DFT results

With TPSSh, we obtain for Rb2NaInI4 (P2/m, #10) a theoretical smallest direct gap of 3.605 eV. With DFT-HSE06, we obtain for Sr2Sn (Fm-3m, #225) a theoretical smallest direct gap of 0.917 eV. With M11, we obtain for HfPbO4 (I-4m2, #119) a theoretical smallest direct gap of 8.236 eV. With DFT-HSE06, we obtain for SnHg2Zn2Te5 (R3m, #160) a theoretical smallest direct gap of 0.753 eV. Calculations on Ba2SrS3 (P-3m1, #164) with r2SCAN0 yield a theoretical smallest direct gap of 4.341 eV. With vdW-DF3-opt1, we obtain for wurtzite zinc telluride ([1-100], [11-20] shear strain component = +5.4%) a theoretical smallest direct gap of 1.043 eV. Measurements on ZnTe (P63mc) find a band gap of 2.3 eV (nanostructure, micro-photoluminescence of single nanowires at room temperature). Calculations on SrAl2Te4 (I422, #97) (fixed CaAl2Te4 cell) with DFT-PBEsol yield a theoretical smallest direct gap of 1.489 eV. Calculations on Ba2SnPbO6 (C2/m, #12) (-1% [100] uniaxial strain) with PBEsol+D3(BJ) yield a theoretical smallest direct gap of 0.601 eV. With DFT-PBEsol, we obtain for K2NaGaI4 (P2/m, #10) a theoretical smallest direct gap of 2.950 eV. Calculations on CdMg5S5Se (P3m1, #156) with HSEsol yield a theoretical smallest direct gap of 3.220 eV and a hole mass (harmonic mean over directions) of 0.678 m_e. Calculations on Li2MgGeTe4 (I-4) with DFT-HSE06 yield a theoretical smallest direct gap of 2.144 eV. With DFT-HSE06, we obtain for In2TeS (Pmn21) (+1% uniaxial strain along [001]) a theoretical smallest direct gap of 1.933 eV. Calculations on Sc3In2GaN6 (P3m1, #156) ([1-100], [0001] shear strain component = +2.25%) with GW (G0W0 from HSE06) yield a theoretical smallest direct gap of 2.487 eV. Calculations on monoclinic barium bismuth oxide (C2/m, #12) ((001) biaxial strain, ε = +1%) with HSE12s yield a theoretical smallest direct gap of 2.221 eV, an energy relative to the unstrained cell of 1.979 meV/atom and a mean in-plane stress, positive in tension of 1.926 GPa. With HISS, we obtain for CuInO2 (copper indium oxide) (R-3m, #166) (fixed CuTlO2 cell) a theoretical smallest direct gap of 3.230 eV. With DFT (LDA), we obtain for B4PAsSb2 (I-42m, #121) a theoretical smallest direct gap of 0.787 eV.